Computed values

| Compound | Symmetry | System | Method | Remark | Atomic volume [Å³/atom] | observed |
|---|---|---|---|---|---|---|
| ordered W0.5Mo0.5Te2 | P-6m2, hexagonal | - | optB88-vdW | - | 27.3 | - |
| MnBi | P63/mmc | at 4.5 GPa | revTPSS | - | 20.9 | MnBi (P63/mmc) at ambient pressure: volume 24.50 Å³/atom (diffraction) |
| aluminum oxide | R-3, rhombohedral | (0001) plane strained biaxially by +0.8% | DFT-PBEsol | - | 9.2 | unstrained Al2O3 (R-3c): volume 8.47 Å³/atom (diffraction) |
| Heusler FeCo2In | - | external pressure of 9 GPa | DFT-PBEsol | - | 12.2 | FeCo2In (Fm-3m) at ambient pressure: volume 11.67 Å³/atom (diffraction) |
| OsAl2 | Immm, orthorhombic | - | DFT-r2SCAN | - | 15.4 | - |
| Cs2CuLaCl6 | Fm-3m, cubic | external pressure of 2 GPa | PET-MAD-S 1.6 (machine-learned potential) | - | 28.3 | - |
| In5GaAs6 | Pm | -1.5% biaxial strain in the (010) plane | PET-OMAD-S (machine-learned potential) | - | 26.8 | - |
| Ba2TaSnO6 | P4/mmm, tetragonal | (100) plane strained biaxially by -1.2% | DFT-PBEsol | - | 14.2 | - |
| zinc selenide | - | - | PET-OMAD-S+D3(BJ) (machine-learned potential) | - | 21.7 | volume 22.76 Å³/atom (diffraction) |
| ordered ZnS0.875Se0.125 | P3m1, trigonal | - | DFT (LDA) | - | 18.9 | - |
| Ca2CdGe | Fmmm, orthorhombic | +1% uniaxial strain parallel to [001] | PET-OMat-S (machine-learned potential) | - | 25.9 | - |
| PdAu4Cu3Sn4 | C2/m, monoclinic | external pressure of 3 GPa | PET-OMat-S (machine-learned potential) | - | 18.3 | - |
| InPS4 | I-4, tetragonal | (100) plane strained biaxially by -1.5% | DFT-r2SCAN | - | 24.5 | unstrained InPS4 (I-4): volume 23.87 Å³/atom (diffraction) |
| silver thiophosphate | I-42m, tetragonal | - | PET-MAD-S 1.6+D3(BJ) (machine-learned potential) | - | 21.3 | Ag3PS4 (Pmn21): volume 21.32 Å³/atom (diffraction) |
| SrLi4CTe | R3m, rhombohedral | external pressure of 3 GPa | PET-OMat-S (machine-learned potential) | - | 16.7 | - |
| Ni6BC2 | P-62m, hexagonal | - | DFT (LDA) | - | 8.3 | - |
| ordered Ge0.75Si0.25 | Cm, monoclinic | - | Tersoff (force field) | - | 21.9 | - |
| MgCdZn2S4 | P3m1, trigonal | -1.5% uniaxial strain parallel to [11-20] | PBE+D3(BJ)+U | - | 20.9 | - |
| Al3AgSn | Cm, monoclinic | external pressure of 10 GPa | SevenNet-l3i5 (machine-learned potential) | doubtful | 17.3 | - |
| WMo3S4Se4 | Pm, monoclinic | (001) plane strained biaxially by +1% | GFN1-xTB (tight binding) | doubtful: it relaxed to a cell whose proportions differ from the given one's by over 8% | 18.9 | - |
| lithium nitrate | R-3c, rhombohedral | +0.75% uniaxial strain parallel to [11-20] | PET-MAD-S 1.6 (machine-learned potential) | - | 9.5 | - |
| CuCo2CrO4 | C2/m, monoclinic | (001) plane strained biaxially by -0.5% | PET-OMat-S (machine-learned potential) | - | 10.5 | - |
| Sn2GeSe6 | P-31m, trigonal | - | PBE+D3(BJ) | - | 24.6 | - |
| manganese dioxide | Pnnm, orthorhombic | - | DFT-PBEsol | - | 9.0 | MnO2 (P42/mnm): volume 9.25 Å³/atom (diffraction) |